Q: What does r2SCAN+D4 give for molybdic anhydride-II?
A: The magnetic moment is 0.00 μB per atom.

Q: What does r2SCAN+rVV10, averaged at 300 K give for trigonal SrMg<sub>2</sub>N<sub>2</sub> [P-3m1]?
A: The mean hole mass is 1.27 mₑ.

Task: estimate the DFT (r2SCAN) result for monoclinic Cs<sub>2</sub>Li<sub>2</sub>HfTe<sub>4</sub> [C2/m].
Answer: electronic permittivity 6.43, lowest optical vibration 43 cm⁻¹, highest vibration at Γ, with the longitudinal shift 359 cm⁻¹, largest principal refractive index 2.81 and largest principal Born charge of Hf 8.00 e

Task: estimate the DFT (r2SCAN) result for half-Heusler TiRuSb [F-43m].
Answer: largest atomic moment 0.54 μB, magnetisation 0.17 T, size of the spin polarisation at Fermi level 47 % and lead of parallel spins over the best other order 16 meV per magnetic atom

Q: What does r2SCAN+rVV10 give for LuWN3 [Pna21]?
A: The volume is 11.6 Å³ per atom.

Q: What does DFT (r2SCAN) give for KFeSeS [C2]?
A: The magnetic moment is 0.00 μB per atom.

Task: estimate the r2SCAN+rVV10, at 0 K, by one route result for orthorhombic SrNb<sub>2</sub>Se<sub>4</sub> [Pmn2<sub>1</sub>].
Answer: spontaneous polarisation 18.4 μC/cm²

Q: What does DFT (r2SCAN) give for monoclinic Ba<sub>2</sub>LaTaO<sub>6</sub> [C2/m]?
A: The volume is 16.2 Å³ per atom.

Q: What does DFT (r2SCAN) give for Ba2SrHg2 [P4/mbm]?
A: The magnetic moment is 0.16 μB per atom.

Q: What does DFT (r2SCAN) give for tetragonal V<sub>2</sub>RhAl<sub>2</sub> [I4/mmm]?
A: The spin polarisation of the current, negative for the minority spin is 0.0 %, the lowest plasma frequency of any direction is 2.59 eV, the highest plasma frequency of any direction is 4.48 eV, the resistivity times mean free path is 13.6 10⁻¹⁶ Ω m², the product of resistivity and mean free path along the best axis is 10.8 10⁻¹⁶ Ω m² and the resistivity times mean free path, along the worst axis is 28.8 10⁻¹⁶ Ω m².

Task: estimate the perturbation theory (r2SCAN) result for tetragonal InTiTaO<sub>6</sub> [P4<sub>2</sub>nm] (temperature: 300, bands: hse06, carriers: holes, doping: 19).
Answer: electronic permittivity, as AMSET was given it 5.4

Task: estimate the DFT (r2SCAN) result for Bi2Sb [P-3m1].
Answer: density 9.10 g/cm³, cohesive energy 2.30 eV/atom and states at Fermi level 0.513 per eV per atom
Experimentally, Bi2Sb (R-3m) has a density of 8.886 g/cm³ (287.15 K, specific gravity of Bi-Sb alloy).

Q: What does r2SCAN+rVV10 with independent particles and r2SCAN+rVV10's gap give for NaLuCdTe3 [Cmcm]?
A: The electronic permittivity by independent particles is 7.89 and the spread of the onset of absorption between polarisations is 0.63 eV.

Q: What does DFT (r2SCAN) give for monoclinic TlSnSbS<sub>3</sub> [Cc]?
A: The formation energy is -0.42 eV per atom.

Task: estimate the DFT-LDA result for B20 PdGa.
Answer: volume 14.1 Å³ per atom
In experiments on PdGa (P213), the volume is 14.68 Å³/atom (295 K, diffraction).

Task: estimate the DFT (r2SCAN) result for orthorhombic Fe<sub>4</sub>AlB<sub>4</sub> [Immm].
Answer: magnetic moment 0.76 μB per atom

Q: What does DFT (r2SCAN) give for B2 ScRh [Pm-3m]?
A: The volume is 16.5 Å³ per atom.
Measurements on it find a volume of 16.45 Å³/atom (diffraction).

Task: estimate the r2SCAN+rVV10 with independent particles and HSE06's gap result for trigonal Mg<sub>2</sub>WTe<sub>2</sub>Cl<sub>4</sub> [P3m1].
Answer: electronic permittivity by independent particles 6.90, spread of the onset of absorption between polarisations 1.28 eV, limiting solar efficiency of a film 500 nm thick 33.5 % and absorption coefficient at 589 nm 5.78 per μm

Task: estimate the r2SCAN+rVV10 result for monoclinic Pb<sub>4</sub>SBr<sub>6</sub> [Cm].
Answer: change of the mean refractive index with pressure 44.48 10⁻³ per GPa, largest stress-optic coefficient 92.99 per TPa, largest acousto-optic figure of merit for longitudinal sound 201.36 10⁻¹⁵ s³/kg and largest Brillouin figure n⁷p²/ρv 1159 10⁻⁹ m² s/kg

Q: What does r2SCAN+rVV10, for the best-conducting or the mean polarisation give for tetragonal LiBa<sub>2</sub>Bi<sub>3</sub> [I4mm]?
A: The energy of the lowest plasmon for the best-conducting or the mean polarisation is 10.97 eV.

Q: What does DFT (r2SCAN) give for tetragonal Mg<sub>3</sub>In [I4/mmm]?
A: The share of sunlight that a flat surface absorbs is 16 %, the plasmonic quality −ε1/ε2 at 250 nm is 4.94, the reflectance at 250 nm is 86 %, the transmittance of daylight through a film 10 nm thick is 18 % and the contrast of the reflectance between polarisations at 250 nm is 1 points.

Task: estimate the DFT (r2SCAN) result for CsZn4As3 [P4/mmm, No. 123] (temperature: 300).
Answer: lattice thermal conductivity in its best direction at 300 K by the Boltzmann equation in r2SCAN 1.98 W/(m K), mean lattice thermal conductivity with one isotope of each element at 300 K by the Boltzmann equation in r2SCAN 1.52 W/(m K), mean width of the phonons, as a share of their frequency, in r2SCAN at 300 K 6.7 %, share of the lattice thermal conductivity that is tunnelling between modes in r2SCAN at 300 K 11 %, share of the heat-carrying phonons' scattering that is by four-phonon collisions at 300 K by the Boltzmann equation in r2SCAN 17 % and free path beyond which half of the heat is carried at 300 K by the Boltzmann equation in r2SCAN 7.6 nm

Task: estimate the vdW-DF3-opt2 result for orthorhombic NbSCl [Pmmn].
Answer: magnetic moment 0.00 μB per atom

Q: What does the Bethe-Salpeter equation (on r2SCAN's bands) give for tetragonal InPS<sub>4</sub> [I-4] (gap: HSE06)?
A: The binding energy of the lowest singlet exciton by the Bethe-Salpeter equation is 0.292 eV, the height of the first bright exciton above the lowest singlet is 43 meV, the total oscillator strength of the first bright exciton is 1.16 per nm³, the best-polarised oscillator strength of the first bright exciton is 3.5 per nm³ and the height of the lowest singlet exciton above the lowest triplet is 107.7 meV.